{"compound": "trigonal Ga₂InN₃", "space_group": "P3m1", "method": "PBEsol", "incompressibility [GPa]": 165}
{"compound": "nickeline (NiAs)", "system": "-2% biaxial strain in the (0001) plane", "method": "PBEsol", "ε⊥ (normal to the (0001) plane) [%]": 2.056}
{"compound": "ScAg2Al", "space_group": "Fm-3m", "measured": "volume = 17.68 Å³/atom (diffraction)", "method": "r2SCAN", "average volume per atom [Å3/atom]": 17.7}
{"compound": "KTaO3", "space_group": "Pm-3m", "measured": "highest zone-centre phonon = 838 cm⁻¹ (cubic perovskite, 295 K, infrared reflectance)", "method": "PBEsol", "remark": "without LO-TO splitting", "ω_max(Γ) [cm⁻¹]": 533}
{"compound": "rock-salt CaSe", "space_group": "Fm-3m", "measured": "band gap = 3.85 eV (NaCl type, single crystal, 2 K, indirect, X conduction band to Γ valence band)", "method": "HSE06", "calculated band-gap energy [eV]": 2.94}
{"compound": "3C-SiC", "space_group": "F-43m", "system": "+2.4% uniaxial strain along [110]", "measured": "unstrained SiC (cubic, F-43m): density = 3.2 g/cm³ (298 K)", "method": "PBEsol", "mass density [g/cm^3]": 3.153, "average nearest-neighbor distance [Å]": 1.891, "distance from silicon to the closest atom in its first coordination shell [Å]": 1.891, "maximum first-shell Si–neighbour separation r_max [Å]": 1.909, "average transverse strain [%]": -0.392}
{"compound": "Li3Zn2", "space_group": "R-3m", "method": "r2SCAN", "density of states within about 0.2 eV of the Fermi energy [states/eV per atom]": 0.322}
{"compound": "tetragonal GaAl₂As₂Sb", "space_group": "I-4m2", "method": "PBEsol", "remark": "doubtful", "low-frequency dielectric constant": 14.3}